Simulation summary

Calculations on trigonal SrCrF₆ (P312) with r2SCAN (remark: doubtful) yield a direction-averaged hole mass m_h (harmonic mean) of 6.564 m0. With HSE06, we obtain for trigonal PbCdSnS₃ (P3m1) an E_form of -0.51 eV atom⁻¹. With MS0, we obtain for TiHfGe (P4/nmm) (remark: doubtful: the average over energy may be far from the value at the Fermi level itself, and can even change the other way) a near-Fermi-level density of states (DOS, window half-width ≈ 0.2 eV) of 0.699 states/eV per atom. With HSE06, we obtain for cubic Fr₂AgAsCl₆ (Fm3̄m) (under biaxial strain of -2.4% in the (001) plane) a theoretical minimum direct energy gap of 3.172 eV. Calculations on cubic NbIr₃ (Pm3̄m) (+3% uniaxial deformation along [111]) with HSE06 yield a volume of 14.9 Å^3/atom. Experimentally, unstrained NbIr3 (Pm-3m) has a volume of 14.75 Å³/atom (diffraction). Calculations on wurtzite CdS with DD-r2SCANH yield a theoretical band gap E_g of 2.55 eV. Experiment gives it a band gap of 2.41 eV (wurtzite, direct). With r2SCAN, we obtain for Pt2Cu2AsPS4 (Cm) (at 4 GPa) a cell length a of 15.59 Å, a b-axis lattice constant of 3.688 Å, a c-axis length of 5.752 Å, a calculated density of 7.545 g/cm³, a mean nearest-neighbour distance of 2.231 Å and a shortest Cu–neighbor distance in the first coordination shell of 2.205 Å. With r2SCAN, we obtain for tetragonal ordered CdSe₀.₂₅Te₀.₇₅ (I4̄2m) (remark: doubtful) a total (electronic + ionic) dielectric constant of 10.7.